crystal & space group & case & theory & result & experimental value \\
\hline
monoclinic TlNaO & C2/m, No. 12 & - & optB86b-vdW & calculated band gap 0.79 eV & - \\
hexagonal AuZr$_{5}$Sb$_{3}$ & P6$_{3}$/mcm, No. 193 & - & r²SCAN & net magnetic moment 0.00 μB/atom & - \\
tetragonal Dy$_{5}$GeSe$_{4}$ & I4/m, No. 87 & - & r2SCAN+rVV10 & formation energy -1.95 eV/atom & - \\
tetragonal W$_{2}$ZnCuSr$_{4}$O$_{12}$ & P4/m, No. 83 & - & r²SCAN & shear modulus 46 GPa; Young's modulus 124 GPa & - \\
rhombohedral Ba$_{2}$PBr & R$\bar{3}$m, No. 166 & - & r²SCAN & hole self-trapping energy 0.26 eV; depth of the self-trapped hole's level 0.61 eV & - \\
monoclinic NiTaK$_{2}$Se$_{4}$ & C2/c, No. 15 & - & r2SCAN+rVV10 & formation energy -1.04 eV/atom & - \\
(11$\bar{2}$6)-oriented rhombohedral Zr$_{4}$O surface & R$\bar{3}$, No. 148 & - & r²SCAN & adsorption energy of H by r2SCAN -1.40 eV & - \\
monoclinic Au$_{3}$LaGe$_{2}$ & C2/m, No. 12 & - & r²SCAN & net magnetic moment 0.00 μB/atom & - \\
Y2Co2Al & Immm & neutral Y vacancy & r²SCAN & change of the net moment by a vacancy -0.85 μB & - \\
(110)-oriented monoclinic SnNa$_{2}$Se$_{3}$ surface & P2$_{1}$/c, No. 14 & - & r²SCAN & surface energy 0.24 J/m2 & - \\
rhombohedral In$_{3}$AgCs$_{2}$F$_{12}$ & R$\bar{3}$m, No. 166 & - & HSE & calculated least direct gap 4.00 eV & - \\
tetragonal TaHfSe & P4/nmm, No. 129 & - & r2SCAN+D4 & bulk modulus 69 GPa & - \\
(110)-oriented tetragonal SnCaLiN surface & I4mm, No. 107 & - & r2SCAN+rVV10 & work function 3.14 eV & - \\
monoclinic GaIn$_{7}$Se$_{20}$ & Cm, No. 8 & - & r2SCAN+rVV10 & formation energy -0.43 eV/atom & - \\
triclinic SrSi$_{7}$As$_{10}$ & P1, No. 1 & - & r²SCAN & net magnetic moment 0.00 μB/atom & - \\
zinc-blende gallium phosphide & F$\bar{4}$3m, No. 216 & - & r²SCAN & bulk modulus 88 GPa & bulk modulus = 89 GPa (cubic) \\
triclinic TiAlCa$_{2}$Si$_{2}$O$_{9}$F & P1, No. 1 & - & r²SCAN & shear modulus 75 GPa; Young's modulus 189 GPa & - \\
Ce3Rh4Si4 & Immm & (112) surface & r²SCAN & work function 3.46 eV & - \\
MgGe4O9 & P321 & - & r²SCAN & volume 11.5 Å³/atom & - \\
tetragonal SnAg$_{3}$Se$_{4}$ & I$\bar{4}$2m, No. 121 & - & r2SCAN+rVV10 & elongation of the equilibrium shape 1; flatness of the equilibrium shape 1.05; share of the equilibrium shape on its main form of face 42 %; mean surface energy of the equilibrium shape 0.43 J/m²; formation energy of a 5 nm particle -0.104 eV per atom; sphericity of the equilibrium shape 0.96 & - \\
tetragonal Ti$_{16}$MgSr$_{7}$Ba$_{8}$O$_{48}$ & I4/mmm, No. 139 & - & r2SCANh & formation energy -3.41 eV/atom & - \\
(100)-oriented tetragonal ZnMgSi$_{2}$P$_{4}$ surface & I$\bar{4}$, No. 82 & - & r²SCAN & adsorption energy of whole H2 in r2SCAN -0.12 eV & - \\
orthorhombic CoNbAs & Pnma, No. 62 & - & GGA-PBEsol & shear modulus 91 GPa; Young's modulus 241 GPa & - \\
tetragonal Cd$_{4}$CuSe$_{5}$ & I$\bar{4}$m2, No. 119 & - & r2SCAN+rVV10 & flatness of the equilibrium shape 1; mean surface energy of the equilibrium shape 0.50 J/m² & - \\
body-centered cubic vanadium & - & - & GGA-PBEsol & bulk modulus 197 GPa & bulk modulus = 163 GPa (polycrystal, ultrasonic pulse-echo) \\
monoclinic Ca$_{6}$Ge$_{2}$O & P2$_{1}$/c, No. 14 & H in an interstitial position (H$_{i}$) & the study of a defect in HSE06 (with r2SCAN's lattice and size correction) & defect's donor level by HSE06, below the conduction-band bottom 0.04 eV; defect's acceptor level by HSE06, above the valence-band top 0.80 eV; defect's deepest level by HSE06, from the nearer band edge 0.04 eV; formation energy of interstitial H⁺ at the valence-band top, from H2 gas, by HSE06 -0.58 eV & - \\
(120)-oriented orthorhombic Ti$_{3}$Sc$_{2}$Si$_{4}$ surface & Pnma, No. 62 & - & r²SCAN & work function 3.96 eV & - \\
(321)-oriented orthorhombic V$_{3}$Ta$_{2}$Si$_{3}$ surface & Ibam, No. 72 & - & r²SCAN & work function 4.27 eV & - \\
hexagonal Nb$_{3}$Se$_{4}$ & P6$_{3}$/m, No. 176 & - & r²SCAN & elongation of the equilibrium shape 1.27; flatness of the equilibrium shape 1; share of the equilibrium shape on its main form of face 59 %; mean surface energy of the equilibrium shape 0.67 J/m²; formation energy of a 5 nm particle -0.908 eV per atom; sphericity of the equilibrium shape 0.92 & - \\
(131)-oriented monoclinic Hf$_{3}$ScS$_{6}$ surface & C2/m, No. 12 & - & GGA-PBEsol & surface energy 0.64 J/m2 & - \\
trigonal Ge$_{3}$SiO$_{8}$ & P3$_{2}$21, No. 154 & - & r2SCAN0 & calculated band gap 7.25 eV & - \\
monoclinic NiMg$_{3}$Y & P2$_{1}$/m, No. 11 & - & r2SCAN+rVV10 & net magnetic moment 0.00 μB/atom & - \\